DFT results

Hf1 S2 Se2 W1, two-dimensional (2D) nanosheet by HSEsol -> calculated band gap 0.00 eV
In4 Mn5 Ni10 Sb1 (R-3m) by DFT (PBE) -> largest spin moment on one atom 3.580 μB
ordered HfSn0.5Si0.5O4 (I-4m2), biaxially strained by -1% in the (001) plane by DFT (PBEsol) -> energy relative to the unstrained cell 2.810 meV/atom, mean in-plane stress, positive in tension -3.708 GPa
Ge1 O8 Zr3 (Pmmm) by DFT (PBEsol) -> volume 12.1 Å³ per atom [expt.: Ge1 O8 Zr3 (I-42m): volume 10.91 Å³/atom (diffraction)]